Within GGA-PBEsol, Ga6P5Sb (space group Cm) is found to have a formation energy of -0.21 eV per atom.

The La_Sr defect (13-fold site) in tetragonal BaSr3Zn2 (space group P4mm, No. 99) (1-in-12 replacement) was studied in PET-OMat-S (machine-learned potential), where its substitution energy equals 0.06 eV.

Within GGA-PBEsol, rhombohedral PtPd3Cu3 (space group R-3, No. 148) (remark: without LO-TO splitting) is found to have a highest zone-center phonon frequency of 246 cm⁻¹.

tetragonal Ti3FeRh2 (space group P4/mmm, No. 123) was studied in GGA-PBEsol, where its density of states within about 0.2 eV of the Fermi level equals 0.912 states/eV per atom, its shear modulus (Hill average) equals 67.00 GPa, its Young's modulus (Hill average) equals 181.6 GPa, its elastic constant C11 equals 343.5 GPa, its elastic constant C12 equals 113.3 GPa and its elastic constant C13 equals 172.5 GPa.

Within r²SCAN, Na substituting for Mg in MgTe (space group F-43m) (1 in 16) (remark: doubtful) is found to have a net spin moment of the cell of 1 μB.

The v_S (q = 0) defect (site 6 of 6) in rhombohedral Zn7S6Se (space group R3m, No. 160) (42-atom supercell, referenced to the pure elements) was studied in DFT-LDA (remark: doubtful: it includes the strain energy of another functional's geometry), where its formation energy equals 4.37 eV.

Within TM, the (110) surface of HfPd2Au (space group P4/mmm) (9.7 Å film) (remark: doubtful: it includes the strain energy of another functional's geometry) is found to have a surface energy of 1.68 J/m².

Within HSE12s+SOC, the (110) tetragonal CaY2Au3 surface (space group P4/mmm, No. 123) (film thickness 10.1 Å) (remark: doubtful: it includes the strain energy of another functional's geometry) is found to have a surface energy of 0.91 J/m².

Within HSE, substitutional Rb on the K site in KYRuH6 (space group #216) (1/8 substitution) (remark: doubtful: it includes the strain energy of another functional's geometry) is found to have a substitution energy of 0.92 eV.

The Cr_Ag defect in orthorhombic AgNCO (space group Cmcm, No. 63) (dopant: Cr, 25%) was studied in r2SCAN+D3(BJ) (remark: doubtful: the moment doesn't fit the electron count, so bands are partly filled on this k-mesh), where its computed widest gap near the Fermi level equals 0.390 eV and its computed gap between filled and empty levels equals 0.000 eV. In experiments on undoped AgNCO (Cmcm), the optical gap is 4.0 eV (optical).

Within r²SCAN, a neutral Ga vacancy (next to 2 N) in Ga5NAs4 (space group Imm2) (30-atom cell) (remark: doubtful: the result may have an error that comes from the set-up or the analysis) is found to have a mean outward shift of the defect site's first shell of neighbours of 0.478 Å.

the (10-10) hexagonal CaCu2Si surface (space group P6_3/mmc, No. 194) (film thickness 10.5 Å) was studied in DFT-LDA, where its work function equals 3.75 eV.

Within GGA-PBEsol, the Zn_Mo defect in WC-type MoC (1-in-18 replacement) is found to have a density of states within about 0.4 eV of the Fermi level of 0.295 states/eV per atom.

the (11-20) rhombohedral Mg3La2Zn3 surface (space group R3m, No. 160) (film thickness 7.5 Å) was studied in HSE, where its density of states within about 0.2 eV of the Fermi level equals 0.543 states/eV per atom.

the (110) tetragonal V2Au3 surface (space group P4/nmm, No. 129) (film thickness 4.6 Å) was studied in GGA-PBEsol (remark: not the ground state), where its work function equals 4.72 eV.

The (11-20) surface of KIrF6 (space group R-3m) (3.8 Å film) was studied in r2SCAN+rVV10 (remark: doubtful: it includes the strain energy of another functional's geometry), where its surface energy equals 0.17 J/m².